Computed values

compound & symmetry & case & lab value & method & result \\
\hline
CoCl₂ & - & two-dimensional crystal & - & WC & magnetic moment 1.00 μB/atom \\
NiBrI & R3m & - & - & rev-vdW-DF2 & formation energy -0.50 eV/atom \\
GaBC & P6̄m2 & on the lattice of AlBC & - & LDA & density of states within about 0.2 eV of the Fermi level 0.183 states/eV per atom; mean Fermi velocity 10.95 10⁵ m/s \\
B2 ZrRu & Pm3̄m & - & volume = 17.21 Å³/atom (diffraction) & PBE & volume 17.5 Å³/atom \\
AgScF₄ & P4/mmm & at 4 GPa & - & PBEsol & change in volume -6.038 % \\
Ni₂GaBi & Pmn2₁ & +0.75% uniaxial strain along [001] & - & SevenNet-l3i5 (machine-learned potential) & energy relative to the unstrained cell 0.163 meV/atom; uniaxial stress, positive in tension 0.421 GPa \\
Zn4S3Se & Pm & - & - & LDA & calculated band gap 2.14 eV \\
ZnMn₂Se₄ & Fd3̄m & - & - & revPBE & calculated band gap 0.00 eV \\